formula; space group; case; theory; remark; result; experiment
PtNi3Al4; R3; 6 GPa; DFT-PBEsol; -; density of states within about 0.2 eV of the Fermi level 0.242 states/eV per atom; -
ZrCuGa2; P4/nmm; same cell size and shape as ZrCuSi2; DFT-PBE; -; density of states within about 0.2 eV of the Fermi level 0.513 states/eV per atom; -
W2PtNi; Pmmm; under biaxial strain of +1% in the (001) plane; DFT-PBE; -; "density of states within about 0.2 eV of the Fermi level 0.822 states/eV per atom; mean Fermi velocity 3.482 10⁵ m/s; energy relative to the unstrained cell 5.201 meV/atom; mean in-plane stress, positive in tension 5.546 GPa"; -
LiCaMg2; P4/mmm; -; DFT-PBEsol; doubtful; density of states within about 0.2 eV of the Fermi level 0.563 states/eV per atom; -
PbZnSSe; P4/mmm; -; DFT (LDA); -; "density of states within about 0.2 eV of the Fermi level 0.228 states/eV per atom; mean Fermi velocity 6.955 10⁵ m/s"; -
AlTiCN; P4/mmm; -; DFT (LDA); -; density of states within about 0.2 eV of the Fermi level 0.064 states/eV per atom; -
β-WC; -; under biaxial strain of -1.5% in the (110) plane; DFT-PBEsol; -; "density of states within about 0.2 eV of the Fermi level 0.510 states/eV per atom; energy relative to the unstrained cell 9.530 meV/atom; mean in-plane stress, positive in tension -10.53 GPa"; -
B11 TiAu; P4/nmm; -; r²SCAN+rVV10; -; "density of states within about 0.2 eV of the Fermi level 0.491 states/eV per atom; mean Fermi velocity 4.506 10⁵ m/s"; -
TiSTe; P-3m1; -; PBE+D3(BJ); -; density of states within about 0.2 eV of the Fermi level 0.574 states/eV per atom; -
Li2FeCoP2; P-4m2; under biaxial strain of -1% in the (001) plane; DFT-PBE; doubtful: the average over energy may be far from the value at the Fermi level itself, and can even change the other way; density of states within about 0.2 eV of the Fermi level 0.236 states/eV per atom; -
Fe3N; P6322; -; DFT-PBEsol; -; "density of states within about 0.2 eV of the Fermi level 0.859 states/eV per atom; spin polarisation near the Fermi level -35.14 %; largest spin moment on one atom 1.960 μB"; ordered moment = 2 μB (powder, for Fe, SQUID magnetometry)
PdNiSi2; Pmn21; -; DFT-PBE; -; density of states within about 0.2 eV of the Fermi level 0.308 states/eV per atom; -
NbSn3S4Se4; -; sheet; DFT-PBE; -; density of states within about 0.2 eV of the Fermi level 0.173 states/eV per atom; -
AlBP2; P-3m1; 0.5 GPa; DFT (LDA); -; density of states within about 0.2 eV of the Fermi level 0.297 states/eV per atom; -
CdCu2O3; P3m1; -; DFT-PBE; -; "density of states within about 0.2 eV of the Fermi level 0.854 states/eV per atom; spin polarisation near the Fermi level -26.62 %; largest spin moment on one atom 0.391 μB"; -
WSbBr; P-6m2; same cell size and shape as WAsBr; DFT (LDA); -; density of states within about 0.2 eV of the Fermi level 0.705 states/eV per atom; -